First-principles data

With r2SCAN+U, we obtain for K1 O9 Os1 Sr2 Ti2 in P2₁/m, monoclinic a volume of 12 Å³ per atom. Experiment gives Ca1 O10 P2 V2 (Fdd2) a volume of 11.15 Å³/atom (293 K, diffraction). Calculations on Ca1 O10 P2 V2 in Fdd2, orthorhombic with r2SCAN+U yield a volume of 11 Å³ per atom. Calculations on Cr3ZnB in P-4m2 with r²SCAN yield a volume of 11 Å³ per atom. Calculations on Ba1 Hg1 Sn1 Te4 in Fdd2, orthorhombic with r2SCAN+rVV10 yield a volume of 38 Å³ per atom. Calculations on CaMnO(SeO3) in P-1 with r2SCAN+U yield a volume of 15 Å³ per atom. With r²SCAN, we obtain for B4 Cr1 Mn1 Nb2 Si1 V4 in P4/mcc, tetragonal a volume of 11 Å³ per atom. Calculations on Zn3TeO4Se2 in P4mm with r2SCAN+rVV10 yield a volume of 17 Å³ per atom. With HSE06, we obtain for Hf6 O16 Pb1 Sr2 in R3̄, rhombohedral a volume of 13 Å³ per atom. With r2SCAN+rVV10, we obtain for Ge1 O1 S4 V3 in C2/m, monoclinic a volume of 16 Å³ per atom. Calculations on Ni1 O6 Si1 W1 in P1̄, triclinic with r2SCAN+U yield a volume of 12 Å³ per atom. Calculations on Sn2 W3 in Pmma, orthorhombic with r²SCAN yield a volume of 23 Å³ per atom. Calculations on As1 Ir1 S3 in P2₁/c, monoclinic with r2SCAN+rVV10 yield a volume of 21 Å³ per atom. With r²SCAN, we obtain for Ag1 Pt2 S3 in R3̄m, rhombohedral a volume of 19 Å³ per atom. With r2SCAN+U, we obtain for Fe4 O8 Si1 Zn1 in Imm2, orthorhombic a volume of 10 Å³ per atom. Calculations on Br7 Cr1 In1 in P1̄, triclinic with r2SCAN+U+rVV10 yield a volume of 29 Å³ per atom. With r²SCAN, we obtain for CsCl-type NiIn a volume of 15 Å³ per atom.